DFT results

PBE predicts that BiRuO3 (11-20) (R3c) (8.7 Å thin film) has a DOS near EF (about ±0.2 eV) of 0.705 states/eV per atom. r2SCAN gives IrNiSi2 (010) (Pmc21) (11.9 Å thin film) a DOS near EF (about ±0.2 eV) of 0.311 states/eV per atom. PBEsol gives the (111) surface of CoCu3 (Pm-3m) (4.1 Å film) a DOS near EF (about ±0.2 eV) of 1.227 states/eV per atom, a spin polarization around the Fermi energy of -72.88 % and a largest atomic spin magnetic moment of 1.591 μ_B. PBEsol gives HfZr2Ni3Al3 (010) (Amm2) (11.8 Å thin film) a DOS near EF (about ±0.2 eV) of 0.640 states/eV per atom. vdW-DF-cx gives PdNi2 (11-20) (P-3m1) (5.3 Å thin film) a DOS near EF (about ±0.2 eV) of 2.000 states/eV per atom, a spin polarization around the Fermi energy of -84.43 % and a largest atomic spin magnetic moment of 0.862 μ_B. AM05 gives a (110) slab of MoCoSi (about 8 Å thick, orientation given in the ordered crystal's axes, with platinum in place of the outermost cobalt) a DOS near EF (about ±0.2 eV) of 0.629 states/eV per atom, a spin polarization around the Fermi energy of 42.81 % and a largest atomic spin magnetic moment of 0.457 μ_B. PBE predicts that ordered WGe0.5Si0.5 (11-20) (P-6m2) (6.3 Å thin film) has a DOS near EF (about ±0.2 eV) of 0.436 states/eV per atom. LDA predicts that TiNiGe2 (100) (Pmn21) (9.8 Å thin film) has a DOS near EF (about ±0.2 eV) of 0.584 states/eV per atom. PBE predicts that the (001) surface of TiGeSi (C2/c) (6.5 Å film) has a DOS near EF (about ±0.2 eV) of 0.964 states/eV per atom. r2SCAN+rVV10 gives a (100) slab of lithium iron arsenide (LiFeAs) (P4/nmm) (5.6 Å thin film) (remark: doubtful) a DOS near EF (about ±0.2 eV) of 0.863 states/eV per atom. r2SCAN predicts that Ru2Pt2NiAl5 (110) (P4mm) (8.7 Å thin film) has a DOS near EF (about ±0.2 eV) of 0.411 states/eV per atom. PBE predicts that hcp hafnium (0001) (12.6 Å thin film) has a DOS near EF (about ±0.2 eV) of 1.142 states/eV per atom. PBEsol gives Ti2ZnSi (110) (Pmmm) (6.8 Å thin film) a DOS near EF (about ±0.2 eV) of 1.159 states/eV per atom. r2SCAN+rVV10 gives PtNi2CuAl6 (11-20) (P3m1) (8.2 Å thin film) a DOS near EF (about ±0.2 eV) of 0.365 states/eV per atom. PBE predicts that WGeSi (I4mm) has a DOS near EF (about ±0.2 eV) of 0.157 states/eV per atom and an average vF of 4.972 10⁵ m/s. r2SCAN+D3(BJ) gives lanthanum hexaboride (LaB6) (Pm-3m) a DOS near EF (about ±0.2 eV) of 0.123 states/eV per atom. PBE predicts that SnSi2Ge3 (P3m1) (remark: doubtful) has a DOS near EF (about ±0.2 eV) of 0.038 states/eV per atom. PBE gives W6Mo (R-3) a DOS near EF (about ±0.2 eV) of 0.456 states/eV per atom. BLYP gives Ti2HfCN2 (010) (Imm2) (4.3 Å thin film) a DOS near EF (about ±0.2 eV) of 0.451 states/eV per atom. r2SCAN gives YMn2GeC (Cmcm) a DOS near EF (about ±0.2 eV) of 0.413 states/eV per atom, a spin polarization around the Fermi energy of -20.05 % and a largest atomic spin magnetic moment of 1.716 μ_B. PBE predicts that Fe4Co (0001) (R-3m) (4.1 Å thin film) has a DOS near EF (about ±0.2 eV) of 0.852 states/eV per atom, a spin polarization around the Fermi energy of -71.01 % and a largest atomic spin magnetic moment of 2.890 μ_B. LDA gives MnNiO2 (P4/mmm) (remark: not the ground state) a DOS near EF (about ±0.2 eV) of 0.735 states/eV per atom, an average vF of 3.639 10⁵ m/s, a spin polarization around the Fermi energy of 3.01 % and a largest atomic spin magnetic moment of 4.056 μ_B. WC predicts that Ag (R-3m) has a DOS near EF (about ±0.2 eV) of 0.285 states/eV per atom and an average vF of 12.85 10⁵ m/s. LDA gives MgPb (100) (Pmma) (10.7 Å thin film) (remark: doubtful: the k-mesh, or the interpolation on it, may be too coarse) a DOS near EF (about ±0.2 eV) of 0.407 states/eV per atom. SCAN predicts that a (110) slab of Au2Al (thickness ~9 Å, Hf replacing the outermost Al atoms) has a DOS near EF (about ±0.2 eV) of 0.402 states/eV per atom. BLYP gives a two-dimensional structure of ZrSeTe (P3m1) (1 ML) a DOS near EF (about ±0.2 eV) of 0.257 states/eV per atom. optB88-vdW predicts that HfTaS2Se2 (Pm) has a DOS near EF (about ±0.2 eV) of 0.370 states/eV per atom. LDA predicts that dicobalt boride (Co2B) (I4/mcm) has a DOS near EF (about ±0.2 eV) of 1.043 states/eV per atom, a spin polarization around the Fermi energy of -53.81 % and a largest atomic spin magnetic moment of 1.134 μ_B. As measured, Co2B (I4/mcm) has an ordered moment of 0.81 μB (single crystal, for Co, magnetometry). LDA (VWN) gives dhcp copper (0001) (6.2 Å thin film) (remark: doubtful) a DOS near EF (about ±0.2 eV) of 0.349 states/eV per atom. LDA predicts that a (001) slab of nickel monoaluminide (NiAl) (~10 Å thick, indexed on the ordered crystal's axes) has a DOS near EF (about ±0.2 eV) of 0.582 states/eV per atom. r2SCAN+rVV10 gives the (110) surface of Cr2In (I4/mmm) (10.6 Å film) a DOS near EF (about ±0.2 eV) of 0.862 states/eV per atom. r2SCAN predicts that δ-hafnium mononitride has a DOS near EF (about ±0.2 eV) of 0.300 states/eV per atom and an average vF of 11.03 10⁵ m/s.